DFT results

At the r²SCANh level, CdTe shows an atomic volume of 35.2 A^3/atom. In experiments on CdTe (F-43m), the volume is 34.01 Å³/atom (diffraction).
According to HSE06+D3, Ag2GeTe2Se (Cmc21) has an atomic volume of 27.9 A^3/atom.